Computed values

Task: estimate the HSE06 result for Cs2 Ge1 Se3 (space group C2/m).
Answer: calculated Eg 2.67 eV

Q: What does HSE06 give for O9 S2 Sb2 (space group P4₁2₁2)?
A: The calculated Eg is 5.66 eV.

Task: estimate the DD-r²SCANH with spin-orbit coupling result for Al1 Ga3 N4 (space group Pm).
Answer: calculated Eg 4.33 eV
In the lab, Al1 Ga3 N4 (alloy, P63mc) shows a band gap of 3.95 eV (film, 106 nm, 300 K, spectroscopic ellipsometry).

Task: estimate the r2SCAN result for Cs1 P1 Sr1 (space group P4/nmm).
Answer: calculated Eg 1.66 eV

Task: estimate the HSE06+D3 result for ilmenite NaSbO3 (space group R-3).
Answer: calculated Eg 4.96 eV
In experiments on it, the band gap is 3.6 eV (ilmenite).

Q: What does HSE06 give for K2NaInAs2 (space group Ibam)?
A: The calculated Eg is 1.42 eV.

Task: estimate the DD-r²SCANH result for marcasite-type iron diphosphide.
Answer: calculated Eg 1.11 eV
Experimentally, it has a band gap of 0.37 eV.

Q: What does an optimally tuned hybrid with spin-orbit coupling give for Cs5Ga3Se7 (space group C2/m)?
A: The calculated Eg is 4.18 eV.

Q: What does evGW0 give for Li3 Se4 V1 (space group P-43m)?
A: The calculated Eg is 3.80 eV.

Q: What does r2SCAN give for Li1 Mg3 Y4 (space group R-3m)?
A: The calculated Eg is 0.00 eV.

Q: What does r²SCAN+D4 give for Al1 Ge1 Te1 (space group R-3m)?
A: The calculated Eg is 0.92 eV.

Q: What does HSE06 give for Ag₂ZnSnS₄ (silver zinc tin sulfide) (space group I-42m)?
A: The calculated Eg is 1.40 eV.

Task: estimate the HSE06 result for Cu2 O4 W1 (space group P-1).
Answer: calculated Eg 2.64 eV
In experiments on Cu2 O4 W1 (P1), the band gap is 1.97 eV (powder, diffuse reflectance).

Q: What does r²SCAN+rVV10 give for Sn4SbSe7 (space group Cm)?
A: The calculated Eg is 0.00 eV.

Q: What does DD-r²SCANH give for Al1 Mg1 O4 Sc1 (space group P2₁/m)?
A: The calculated Eg is 7.70 eV.

Task: estimate the r²SCAN+rVV10 result for Be1 Te4 Zn3 (space group I-42m).
Answer: calculated Eg 2.29 eV